Computed values

Q: What does evGW0 give for orthorhombic BaY2MgO5 [#71]?
A: The calculated E_gap is 5.32 eV.

Q: What does HSE06 give for monoclinic SbBO3 [#4]?
A: The calculated E_gap is 4.92 eV.

Q: What does HSE06+D3 give for monoclinic ScZr2O5Br [#11]?
A: The calculated E_gap is 3.89 eV.

Q: What does HSE06 give for trigonal K2Al2Sb2O7 [#164]?
A: The calculated E_gap is 4.45 eV.

Task: estimate the r2SCAN+rVV10 result for orthorhombic NiTaTe5 [#63].
Answer: calculated E_gap 0.00 eV

Task: estimate the r²SCAN result for trigonal TlTiSbO6 [#149].
Answer: calculated E_gap 2.03 eV

Q: What does DD-RSH-CAM with spin-orbit coupling give for CdSnGeS4 [I-4]?
A: The calculated E_gap is 2.28 eV.

Task: estimate the G0W0 with spin-orbit coupling result for Cs2HgF4 [I4/mmm].
Answer: calculated E_gap 4.73 eV

Q: What does HSE06 give for monoclinic RaSrMg2S4 [#8]?
A: The calculated E_gap is 3.59 eV.

Task: estimate the DD-r2SCANH with spin-orbit coupling result for orthorhombic BaCeO3 [#74].
Answer: calculated E_gap 4.41 eV
Measurements on BaCeO3 (Pnma) find an optical gap of 3.1 eV (powder, onset of absorption edge, air-annealed, optical transmission).

Q: What does r2SCAN+rVV10 give for rhombohedral LiScS2 [#166]?
A: The calculated E_gap is 1.82 eV.

Q: What does HSE06 give for monoclinic Rb2(IO3)(NO3) [#8]?
A: The calculated E_gap is 4.06 eV.

Q: What does HSE06 give for KBiSe2 [R-3m]?
A: The calculated E_gap is 1.75 eV.
Measurements on it find an optical gap of 1.09 eV (at room temperature, by diffuse reflectance, on a powder).

Task: estimate the HSE06 result for monoclinic BiBO3 [#14].
Answer: calculated E_gap 4.29 eV

Q: What does r2SCAN+rVV10 give for monoclinic Li3B4N5 [#8]?
A: The calculated E_gap is 0.25 eV.

Task: estimate the HSE06 result for orthorhombic Lu2Mo3O12.
Answer: calculated E_gap 5.49 eV

Task: estimate the r²SCAN result for rhombohedral MnFe6Rh [#166].
Answer: calculated E_gap 0.00 eV

Q: What does HSE06 give for trigonal Li3LaBi2 [#164]?
A: The calculated E_gap is 0.33 eV.

Task: estimate the HSE06 result for CaCO3 [Ama2].
Answer: calculated E_gap 6.62 eV

Task: estimate the r2SCAN+rVV10 result for tetragonal NaAlBr4 [#121].
Answer: calculated E_gap 4.51 eV

Task: estimate the an optimally tuned hybrid with spin-orbit coupling result for trigonal CaNb2O6 [#147].
Answer: calculated E_gap 6.15 eV

Q: What does r2SCAN+rVV10 give for rhombohedral Sb4Te3 [#166]?
A: The calculated E_gap is 0.00 eV.

Task: estimate the r2SCAN+rVV10 result for rhombohedral Ba2NiTiO6 [#166].
Answer: calculated E_gap 1.90 eV

Task: estimate the r2SCAN+rVV10 result for HfTaTe [P4/nmm].
Answer: calculated E_gap 0.00 eV